Calculated properties

rhombohedral PdAu (R-3m), 4/4 SL
functional: EAM (force field)
volume: 16.1 Å³ per atom

kotulskite (PdTe) (P63/mmc)
functional: SevenNet-l3i5 (machine-learned potential)
volume: 22.1 Å³ per atom
expt.: volume 21.17 Å³/atom (diffraction)

HfZrNi2Cu2Al2 (P3m1), 1 + 1 superlattice
functional: r2SCAN
volume: 14.7 Å³ per atom

orthorhombic CsRb3Pt2Bi2Sb2 (Amm2), 1/1 SL
functional: PET-OMat-S (machine-learned potential)
volume: 39.8 Å³ per atom

rhombohedral SrAsH (R3m)
functional: r2SCAN
volume: 22.4 Å³ per atom

orthorhombic TaTiW2 (Pmmm), 3/3 SL
functional: r2SCAN
volume: 16.4 Å³ per atom

tetragonal Mn2FeGa (P4/mmm)
functional: PBEsol
volume: 11.6 Å³ per atom

cubic VMoMnGe (F-43m)
functional: PET-OMat-S (machine-learned potential)
remark: not the ground state
volume: 13.7 Å³ per atom

trigonal InIr5 (P-3m1)
functional: r2SCAN
volume: 15.1 Å³ per atom

trigonal MgZnPd6Cu4 (P-3m1), 1/1 SL
functional: SevenNet-l3i5 (machine-learned potential)
volume: 14.2 Å³ per atom

β-cristobalite-type GeO2 (I-42d)
functional: PBEsol
remark: doubtful: two programs disagree under PBEsol
volume: 16.1 Å³ per atom
expt.: GeO2 (P42/mnm): volume 9.26 Å³/atom (diffraction)

orthorhombic Au3GaTe2Se2 (Fmm2), 1/1 SL
functional: PBEsol
volume: 26.8 Å³ per atom